Simulation summary

W3Hf2Ta3C8 [#10]; MACE-MPA-0 (machine-learned potential); Voigt–Reuss–Hill shear modulus 188.9 GPa; Hill Young's modulus EH 482.7 GPa; polycrystalline Poisson's ratio ν (Hill average) 0.278; polycrystalline longitudinal sound velocity 6.521 km/s; polycrystalline transverse sound velocity 3.616 km/s; elastic-constant Debye temperature TD 537.3 K
2H delafossite CuAlO2; vdW-DF-C09; volume per atom 10 A^3/atom [experiment: volume = 9.99 Å³/atom (diffraction)]
Fe3Au8 [#12]; DFT-LDA; total magnetic moment per atom 0.8 μ_B/atom
MnNi6Zn [#123]; N12; total magnetic moment per atom 0.7 μ_B/atom